Simulation summary

Al3NP2 (No. 156), +1.5% biaxial strain in the (0001) plane
functional: GGA-PBE
lattice constant a: 3.689 Å
lattice constant c: 8.949 Å
density: 2.470 g/cm³
mean distance to the nearest neighbour: 2.156 Å
shortest distance from P to its first shell of neighbours: 2.311 Å
longest distance from P to its first shell of neighbours: 2.366 Å

RhRu (No. 5), at 12 GPa
functional: r²SCAN
lattice constant a: 8.027 Å
lattice constant b: 4.633 Å
lattice constant c: 5.015 Å
density: 12.86 g/cm³
mean distance to the nearest neighbour: 2.618 Å
shortest distance from Ru to its first shell of neighbours: 2.616 Å

NbSiC2 (No. 186), at 6 GPa
functional: GGA-PBE
lattice constant a: 3.174 Å
lattice constant c: 11.05 Å
density: 4.997 g/cm³
mean distance to the nearest neighbour: 1.947 Å
mean distance from the Nb site to its 4 nearest neighbours: 2.071 Å

1T-TiTe2 (No. 164), +2.4% uniaxial strain along [1-100]
functional: PBE+D3(BJ)
lattice constant a: 3.758 Å
lattice constant c: 6.332 Å
density: 6.597 g/cm³
mean distance to the nearest neighbour: 2.748 Å
shortest distance from Ti to its first shell of neighbours: 2.748 Å
longest distance from Ti to its first shell of neighbours: 2.766 Å
expt.: unstrained TiTe2 (CdI2 type, P-3m1): a = 3.764 Å (X-ray diffraction); unstrained TiTe2 (P-3m1): density 6.24 g/cm³

InNi2ZrCd (No. 65), -0.5% uniaxial strain along [001]
functional: GGA-PBEsol
lattice constant a: 9.541 Å
lattice constant b: 9.872 Å
lattice constant c: 3.524 Å
density: 8.723 g/cm³
mean distance to the nearest neighbour: 2.574 Å
shortest distance from Cd to its first shell of neighbours: 2.697 Å

ordered Ga0.75Al0.25As (No. 6), -1% biaxial strain in the (001) plane
functional: GGA-PBEsol
lattice constant a: 6.871 Å
lattice constant b: 3.975 Å
lattice constant c: 13.27 Å
density: 4.912 g/cm³
mean distance to the nearest neighbour: 2.443 Å
shortest distance from As to its first shell of neighbours: 2.439 Å

GeTiSSe3 (P3m1), at 3 GPa
functional: rev-vdW-DF2
lattice constant a: 3.502 Å
lattice constant c: 11.36 Å
density: 5.357 g/cm³
mean distance to the nearest neighbour: 2.504 Å
mean distance from the Ge site to its 6 nearest neighbours: 2.541 Å

Eu3Ti2O7 (I4/mmm)
functional: PBE+U
lattice constant a: 3.940 Å
lattice constant c: 20.40 Å
expt.: a = 3.899, c = 20.28 Å (Sr3Ti2O7 type)

MoSnS4 (No. 187)
functional: rev-vdW-DF2
lattice constant a: 3.386 Å
lattice constant c: 12.07 Å
density: 4.750 g/cm³
mean distance to the nearest neighbour: 2.512 Å

YReOs2Si2 (Cmmm)
functional: GGA-PBE
lattice constant a: 5.572 Å
lattice constant b: 9.254 Å
lattice constant c: 3.843 Å
density: 11.93 g/cm³
mean distance to the nearest neighbour: 2.574 Å
shortest distance from Os to its first shell of neighbours: 2.478 Å

CsKH6SnO6 (R3), +2% biaxial strain in the (0001) plane
functional: r²SCAN
lattice constant a: 7.076 Å
lattice constant c: 12.20 Å
density: 3.700 g/cm³
mean distance to the nearest neighbour: 1.300 Å
shortest distance from O to its first shell of neighbours: 0.978 Å
longest distance from O to its first shell of neighbours: 0.981 Å

SiO2 (P1), -0.5% biaxial strain in the (001) plane
functional: GGA-PBEsol
lattice constant a: 4.925 Å
lattice constant b: 7.096 Å
lattice constant c: 7.165 Å
density: 1.924 g/cm³
mean distance to the nearest neighbour: 1.630 Å
shortest distance from Si to its first shell of neighbours: 1.618 Å
expt.: unstrained SiO2 (α-tridymite, triclinic (pseudo-orthorhombic), P1): density 2.281 g/cm³

Al8BC5 (No. 166), +0.8% uniaxial strain along [0001]
functional: GGA-PBEsol
lattice constant a: 3.362 Å
lattice constant c: 50.95 Å
density: 2.864 g/cm³
mean distance to the nearest neighbour: 1.990 Å
shortest distance from C to its first shell of neighbours: 1.932 Å
longest distance from C to its first shell of neighbours: 2.210 Å

TaRe2S5Se, sheet, +1.2% uniaxial strain in its plane, at right angles to a shortest lattice vector
functional: GGA-PBE
lattice constant a: 3.206 Å
lattice constant b: 17.20 Å
mean distance to the nearest neighbour: 2.418 Å
height between the outermost atoms: 3.254 Å
shortest distance from Se to its first shell of neighbours: 2.538 Å
longest distance from Se to its first shell of neighbours: 2.566 Å

anatase TiO2, +2% uniaxial strain along [110]
functional: GGA-PBEsol
lattice constant a: 3.788 Å
lattice constant c: 9.466 Å
density: 3.907 g/cm³
mean distance to the nearest neighbour: 1.934 Å
shortest distance from O to its first shell of neighbours: 1.934 Å
longest distance from O to its first shell of neighbours: 1.974 Å
expt.: unstrained TiO2 (anatase, I41/amd): a = 3.784, c = 9.515 Å, density 3.87 g/cm³ (specific gravity)

In2SeS, sheet
functional: GGA-PBE
lattice constant a: 4.036 Å
lattice constant b: 11.16 Å
mean distance to the nearest neighbour: 2.602 Å
height between the outermost atoms: 3.581 Å

Bi2Sb2Se3Te3 (No. 6), -1% biaxial strain in the (001) plane
functional: PBE+D3(BJ)
lattice constant a: 7.212 Å
lattice constant b: 4.159 Å
lattice constant c: 10.24 Å
density: 7.129 g/cm³
mean distance to the nearest neighbour: 2.903 Å
shortest distance from Bi to its first shell of neighbours: 2.868 Å

Ni2NbZr (No. 6)
functional: r²SCAN
lattice constant a: 3.194 Å
lattice constant b: 3.972 Å
lattice constant c: 5.119 Å
density: 8.094 g/cm³
mean distance to the nearest neighbour: 2.568 Å
β of the conventional cell: 107.7 °

Se (No. 152)
functional: PBE+D3(BJ)
lattice constant a: 4.059 Å
lattice constant c: 5.136 Å
density: 5.368 g/cm³
mean distance to the nearest neighbour: 2.445 Å
shortest distance from Se to its first shell of neighbours: 2.445 Å
longest distance from Se to its first shell of neighbours: 2.445 Å
expt.: a = 4.35, c = 4.95 Å (hexagonal, X-ray diffraction), density 4.79 g/cm³ (metallic, 298 K)

Pd3Co5 (No. 187), -0.5% uniaxial strain along [0001]
functional: GGA-PBE
lattice constant a: 2.643 Å
lattice constant c: 16.80 Å
density: 10.03 g/cm³
mean distance to the nearest neighbour: 2.519 Å
shortest distance from Co to its first shell of neighbours: 2.451 Å
longest distance from Co to its first shell of neighbours: 2.643 Å

ordered Sn0.25Ge0.75 (No. 186)
functional: GGA-PBEsol
lattice constant a: 4.158 Å
lattice constant c: 13.71 Å
density: 5.447 g/cm³
mean distance to the nearest neighbour: 2.515 Å

RhCo4Ni (Cm), +3% biaxial strain in the (001) plane
functional: GGA-PBE
lattice constant a: 9.556 Å
lattice constant b: 2.647 Å
lattice constant c: 5.841 Å
density: 9.262 g/cm³
mean distance to the nearest neighbour: 2.470 Å
shortest distance from Ni to its first shell of neighbours: 2.436 Å

ordered In0.5Ga0.5Se (No. 23)
functional: GGA-PBEsol
lattice constant a: 6.470 Å
lattice constant b: 7.726 Å
lattice constant c: 7.779 Å
density: 5.851 g/cm³
mean distance to the nearest neighbour: 2.664 Å

AuCoC2Se2 (No. 7), -1.5% biaxial strain in the (001) plane
functional: GGA-PBE
lattice constant a: 5.343 Å
lattice constant b: 5.542 Å
lattice constant c: 5.448 Å
density: 9.016 g/cm³
mean distance to the nearest neighbour: 1.992 Å
shortest distance from C to its first shell of neighbours: 1.930 Å

ZrHfCo4Si4 (No. 12), +2% biaxial strain in the (010) plane
functional: r²SCAN
lattice constant a: 10.48 Å
lattice constant b: 3.654 Å
lattice constant c: 7.566 Å
density: 7.597 g/cm³
mean distance to the nearest neighbour: 2.359 Å
shortest distance from Zr to its first shell of neighbours: 2.889 Å

ordered MoSe0.5Te1.5 (No. 44)
functional: rev-vdW-DF2
lattice constant a: 3.485 Å
lattice constant b: 27.99 Å
lattice constant c: 6.025 Å
density: 7.388 g/cm³
mean distance to the nearest neighbour: 2.673 Å
shortest distance from Te to its first shell of neighbours: 2.724 Å

ordered GeS0.5Se0.5 (No. 31), at 3 GPa
functional: rVV10
lattice constant a: 3.807 Å
lattice constant b: 10.66 Å
lattice constant c: 4.283 Å
density: 4.897 g/cm³
mean distance to the nearest neighbour: 2.523 Å
shortest distance from S to its first shell of neighbours: 2.457 Å

Hf2SrBaO6 (No. 123), P4/mmm order with 67% unlike pairs
functional: GGA-PBE
lattice constant a: 4.166 Å
lattice constant c: 8.329 Å
density: 7.787 g/cm³
mean distance to the nearest neighbour: 2.254 Å

layered Li2MnO3 (C2/m)
functional: DFT-LDA
lattice constant a: 4.833 Å
lattice constant b: 8.356 Å
lattice constant c: 4.905 Å
density: 4.154 g/cm³
mean distance to the nearest neighbour: 1.915 Å
β of the conventional cell: 109.4 °
expt.: a = 4.917, b = 8.507, c = 5.012 Å (6 K, neutron powder diffraction, on the paper's own axes), density 3.9 g/cm³ (monoclinic)

ordered Sn0.25Ge0.75O2 (No. 71), +1.6% uniaxial strain along [010]
functional: GGA-PBEsol
lattice constant a: 5.911 Å
lattice constant b: 6.446 Å
lattice constant c: 6.458 Å
density: 6.271 g/cm³
mean distance to the nearest neighbour: 1.905 Å
shortest distance from O to its first shell of neighbours: 1.884 Å

Ba3ZrTi2O9 (P4mm), +0.75% biaxial strain in the (001) plane
functional: GGA-PBEsol
lattice constant a: 4.084 Å
lattice constant c: 12.04 Å
density: 6.146 g/cm³
mean distance to the nearest neighbour: 2.160 Å
shortest distance from O to its first shell of neighbours: 1.915 Å
longest distance from O to its first shell of neighbours: 2.113 Å

MgScGe2 (Amm2), +1.6% biaxial strain in the (001) plane
functional: GGA-PBEsol
lattice constant a: 3.806 Å
lattice constant b: 4.105 Å
lattice constant c: 9.904 Å
density: 4.603 g/cm³
mean distance to the nearest neighbour: 2.669 Å
shortest distance from Sc to its first shell of neighbours: 2.762 Å